DFT results

## Rh₃Co₄(112̄0) (R3m, no. 160), d_slab = 6.5 Å
PBEsol results
γ_surf: 2.65 J m-2

## In₃GaAl₃N₇ (R3m, no. 160), neutral vacant In site (Va_{In}) (site 3 of 3), 42-atom supercell, referenced to the pure elements
LDA results
remark: doubtful: it includes the strain energy of another functional's geometry
formation enthalpy: 6.37 eV

## BeZn3Se4 (I-42m)
PBEsol results
volume per atom: 20.9 Å³ per atom

## ordered Sc₂Sn₀.₇₅Ge₀.₂₅Se (R3̄m, no. 166)
r2SCAN-L results
electronic DOS in a window of about ±0.4 eV centered on the Fermi energy: 0.385 states/eV per atom

## MgV₂Rh₃ (P4/mmm, no. 123)
r2SCAN+rVV10 results
electronic DOS in a window of about ±0.2 eV centered on the Fermi energy: 1.062 states/eV per atom

## Ta3Nb5 (Im-3m)
PET-OMat-S (machine-learned potential) results
VRH shear modulus G: 15.82 GPa
VRH-averaged elastic modulus E: 46.08 GPa
elastic stiffness constant C11: 223.9 GPa
elastic stiffness constant C12: 149.7 GPa
elastic stiffness constant C44: 8.18 GPa
highest Γ-point phonon frequency of the simulation cell: 198.8 cm⁻¹

## ordered Sc₀.₅Ga₀.₅N (R3̄m, no. 166), neutral Ga antisite on the Sc site (Ga_{Sc}), 28-atom supercell, referenced to the pure elements
LAK results
remark: doubtful: it includes the strain energy of another functional's geometry
formation enthalpy: 3.70 eV

## PdAgS₄(0 1 0) (P2/c, no. 13), d_slab = 3.9 Å
HISS results
WF: 5.84 eV

## Ac2Cu2O5 (C2/m)
PBEsol results
lowest zone-center optical phonon frequency (negative if imaginary): 72.99 cm⁻¹

## MnAsS₄, atomically thin sheet
PBEsol results
WF: 5.52 eV

## ScTi4Ir5 (P4/mmm)
PBEsol results
elastic stiffness constant C33: 344.8 GPa
elastic stiffness constant C44: 84.46 GPa
Poisson's ratio from the Hill-averaged bulk and shear moduli: 0.325
aggregate compressional wave velocity VP: 5.115 km/s
aggregate shear-wave velocity VS: 2.604 km/s
θD^el: 352.6 K

## CaY₃ (P6̄m2, no. 187)
r2SCAN results
volume per atom: 35.4 Å³ per atom

## L12 TiPt₃ (Pm3̄m, no. 221)
rev-vdW-DF2 results
remark: doubtful: the average over energy may be far from the value at the Fermi level itself, and can even change the other way
electronic DOS in a window of about ±0.4 eV centered on the Fermi energy: 0.767 states/eV per atom

## SrY₃Zn₄ (P4/mmm, no. 123), neutral vacant Y site (Va_{Y}) (site 3 of 3), 32 atoms per supercell
r2SCAN results
average outward movement of the atoms coordinating the defect site: -0.352 Å
maximum host-atom displacement: 0.771 Å

## Pt₃Ge₂Si₂ (P1̄, no. 2), Ga substitutional on Ge (Ga_{Ge}), sublattice concentration 1/10
r2SCAN results
electronic DOS in a window of about ±0.4 eV centered on the Fermi energy: 0.291 states/eV per atom

## Sc₃HfC₂S₂(112̄0) (P3m1, no. 156), d_slab = 6.8 Å
HSE06 results
remark: doubtful: it includes the strain energy of another functional's geometry
γ_surf: 1.97 J m-2

## MgLi₂SiSe₂S₂ (C2, no. 5)
PET-OMat-S (machine-learned potential) results
aggregate shear-wave velocity VS: 2.627 km/s
θD^el: 311.5 K

## InGaAs2 (R-3m), (11-20) surface, 9.6 Å film
r2SCAN results
WF: 4.82 eV

## galaxite (manganese aluminate)
MACE-MPA-0 (machine-learned potential) results
remark: not the ground state
VRH shear modulus G: 71.35 GPa
VRH-averaged elastic modulus E: 189.8 GPa
elastic stiffness constant C11: 243.6 GPa
elastic stiffness constant C12: 157.8 GPa
elastic stiffness constant C44: 100.4 GPa
Poisson's ratio from the Hill-averaged bulk and shear moduli: 0.330
measured: shear modulus = 88.7 GPa (single crystal, Brillouin scattering), C11 = 271.3 GPa (single crystal, Brillouin scattering), C12 = 164.8 GPa (single crystal, Brillouin scattering), C44 = 124.9 GPa (single crystal, Brillouin scattering)

## V₃B₂ (Cmcm, no. 63)
PBEsol results
bulk elastic modulus: 231 GPa

## Ti₃Pd₅ (Ibam, no. 72), neutral vacant Ti site (Va_{Ti}) (next to 10 Pd and 2 Ti), Pd-rich limit, 32-atom supercell
r2SCAN+D3(BJ)-ATM results
formation enthalpy: 0.89 eV

## LiTl₂TiCl₆, thin (101̄0)-oriented layer, ca. 12 Å thick, in the ordered crystal's own setting, outermost Cl sites occupied by I
r2SCAN results
IP: 4.92 eV

## zinc diphosphide (Pna2₁, no. 33)
PBEsol results
formation energy: -0.24 eV per atom
measured: ZnP2 (tetragonal, P41212): formation enthalpy = -101.7 kJ/mol, or -0.3513 eV/atom (298 K)

## Mg₅IrPd₄ (P4/mmm, no. 123)
r2SCAN results
electronic DOS in a window of about ±0.4 eV centered on the Fermi energy: 0.296 states/eV per atom

## Nb₂NiGe₂(1 0 0) (C2/m, no. 12), d_slab = 8.6 Å
HSE12s results
WF: 4.31 eV

## HfZr₂Co₃ (P3̄m1, no. 164)
r2SCAN results
remark: doubtful
net magnetic moment μ: 0.48 μ_B/atom

## ThOsSi3 (I4mm)
HISS results
electronic DOS in a window of about ±0.4 eV centered on the Fermi energy: 0.252 states/eV per atom

## Ir2Al8Ge (C2/m)
r2SCAN+SOC results
remark: doubtful: it includes the strain energy of another functional's geometry
formation energy: -0.48 eV per atom

## molybdenum(VI) dichloride dioxide, H substitutional on O (H_{O}) (site 2 of 2) in a sheet, sublattice concentration 1/8
PBEsol results
remark: doubtful
WF: 6.00 eV

## SrAgO₂ (C2/m, no. 12), Pt substitutional on Ag (Pt_{Ag}) (10-fold site), sublattice concentration 1/6
BLYP results
total spin magnetic moment of the cell: 1 μB
maximum local spin moment: 0.500 μB

## PtCuAl6 (Pmmm)
OFR2 results
electronic DOS in a window of about ±0.4 eV centered on the Fermi energy: 0.323 states/eV per atom

## Sn₃Se₄(0 0 1) (C2/m, no. 12), d_slab = 12.4 Å
HISS results
E_vac − E_CBM: 5.04 eV